Calculated properties

When ScB2 (P6/mmm) at ambient pressure is measured, the volume is 10.08 Å³/atom (diffraction). At the DFT-PBEsol level, AlB2-type ScB2 (at a pressure of 3 GPa) shows a V/N of 9.7 A^3/atom. According to DFT-PBEsol, rhombohedral CoAsO3 in R3c, No. 161 has a V/N of 10.3 A^3/atom. In the lab, CaPdF6 (R-3) shows a volume of 14.18 Å³/atom (diffraction). At the PW91 level, rhombohedral CaPdF6 in R-3, No. 148 shows a V/N of 15.5 A^3/atom. Experiment gives unstrained CsPbBr3 (Pnma) a volume of 39.83 Å³/atom (diffraction). According to PET-OMAD-S (machine-learned potential), orthorhombic CsPbBr3 ((001)-plane biaxial strain: +2.4%) has a V/N of 37.7 A^3/atom. At the AM05 level, orthorhombic Ca2BiNbO6 in Amm2, No. 38 shows a V/N of 21.2 A^3/atom. According to PET-OMAD-S (machine-learned potential), monoclinic Sc3Zn2CdGa3O12 in Cm, No. 8 has a V/N of 11.5 A^3/atom. According to DFT-PBE, hexagonal WSe3 in P6/mmm, No. 191 has a V/N of 32.9 A^3/atom. According to DFT-r2SCAN, tetragonal BaIrAgIn2 in I4mm, No. 107 (ε_[110] = +0.5%, uniaxial) has a V/N of 25.4 A^3/atom. At the DFT-PBEsol level, monoclinic CdZnW2O8 in P2, No. 3 ((001)-plane biaxial strain: -2%) shows a V/N of 11.5 A^3/atom. Experimentally, AgIn2 (I4/mcm) has a volume of 22.17 Å³/atom (diffraction). At the DFT (LDA) level, AgIn2 in I4/mmm shows a V/N of 21.0 A^3/atom. At the GFN1-xTB (tight binding) level, rhombohedral SnSiGe2 in R3m, No. 160 shows a V/N of 25.3 A^3/atom. According to vdW-DF-cx, monoclinic Ta4WTiC6 in C2/m, No. 12 ((100)-plane biaxial strain: +2.4%) has a V/N of 11.1 A^3/atom. At the DFT-r2SCAN level, tetragonal HfTaC2 in P4/mmm, No. 123 (at a pressure of 5 GPa) shows a V/N of 11.5 A^3/atom. According to PET-MAD-S 1.6 (machine-learned potential), monoclinic AlB5N6 in Cm, No. 8 ((100)-plane biaxial strain: -1.2%) has a V/N of 6.5 A^3/atom. According to DFT-PBE, V2TaNbO8 in Immm (no spin) has a V/N of 11.0 A^3/atom. According to SevenNet-0 (machine-learned potential), tetragonal LaYGa2O6 in P4/mmm, No. 123 has a V/N of 11.6 A^3/atom.